Computed values

Nb2Se8WZr [Pmm2]; HSE06+D3(BJ) (remark: doubtful: the cells may be in different spin or electronic states, so their differences needn't come from the stated change); density of states within about 0.4 eV of the Fermi level: 0.410 states/eV per atom
Te2W [Cmce]; TPSS; computed band gap: 0.00 eV [measured: Te2W (Pmn21): band gap 0.07 eV (nanostructure, 1 layer, micro-focus laser ARPES at 30-40 K)]
Pb2SSn4Te5 [P3m1]; DFT-PBEsol; formation energy: -0.34 eV per atom
ThCu2As2 [P-3m1]; hybrid DFT (HSE06); computed smallest direct gap: 0.968 eV
VFe2Ni3 [P4/mmm], +2.4% biaxial strain in the (001) plane; v2-sregTM; net magnetic moment: 1.12 μB per atom
F [Cmce]; GW (G0W0@r2SCAN); computed band gap: 9.46 eV
PdSiTi [P63mc]; MACE-MPA-0 (machine-learned potential) (remark: doubtful: it relaxed to a cell whose proportions differ from the given one's by over 8%; without LO-TO splitting); highest zone-center phonon frequency: 347 cm⁻¹
SnTi2 [P63/mmc]; MACE-MPA-0 (machine-learned potential); volume: 18.2 Å³ per atom [measured: volume 17.81 Å³/atom (diffraction)]
C6H4F4Br2N2 [P-1]; rVV10; computed smallest direct gap: 3.177 eV
AuCo2InSn4 [P-3m1]; MACE-MPA-0 (machine-learned potential); elastic constant C44: 34.75 GPa; Poisson's ratio (Hill average): 0.301; longitudinal speed of sound in a polycrystal: 3.808 km/s; transverse speed of sound in a polycrystal: 2.030 km/s; elastic Debye temperature: 245.2 K
As4La5P [R-3m]; hybrid DFT (HSE06) (remark: doubtful: the gap is so narrow that the bands may be crossed or inverted); computed band gap: 0.07 eV
AlNi2 [Pnma]; DFT (r2SCAN); volume: 11.2 Å³ per atom
SbSe2 [C2/m], +3% biaxial (001) strain at constant perpendicular cell length; r2SCAN+D3(BJ); energy relative to the unstrained cell: 8.984 meV/atom; mean in-plane stress, positive in tension: 1.621 GPa
NbW3S4Se4 [Imm2], +1% uniaxial strain along [001]; GFN1-xTB (tight binding); volume: 17.7 Å³ per atom
Ta2W5 [C2/m], biaxial ε∥ = +3%, (001) plane; EAM (force field); energy relative to the unstrained cell: 39.47 meV/atom; mean in-plane stress, positive in tension: 12.37 GPa
ReSTe [F-43m], biaxial ε∥ = +3%, (111) plane; revM06 (remark: doubtful: the step to a band edge, which was taken from another method's bands, may not hold here); computed band gap: 1.38 eV
Ag5Li3 [P4/mmm], pressurized to 3 GPa; PET-MAD-S 1.6 (machine-learned potential); volume: 16.5 Å³ per atom
Fe2Ni6Pd [C2/m]; EAM (force field) (remark: without LO-TO splitting); highest zone-center phonon frequency: 286 cm⁻¹
Br2I4NbRb2 [I4/mmm]; DFT (r2SCAN); density of states within about 0.2 eV of the Fermi level: 0.924 states/eV per atom
HfZr2S2Te4 [Cm], -2.4% biaxial strain in the (001) plane; SG4; computed band gap: 0.00 eV
Fe2I2O4Sr3 [I4/mmm]; DFT (r2SCAN); transverse speed of sound in a polycrystal: 2.043 km/s; elastic Debye temperature: 247.8 K
Zr4N2O5 [I4cm], -1% biaxial strain in the (110) plane; DD-r2SCANH; computed smallest direct gap: 4.110 eV
Sc3RuGa2Zn3 [P-62m]; r2SCAN+SOC; computed band gap: 0.00 eV
BaRh3Sn2 [P6/mmm], biaxial ε∥ = -2%, (11-20) plane; DFT (r2SCAN); strain normal to the (11-20) plane: 1.843 %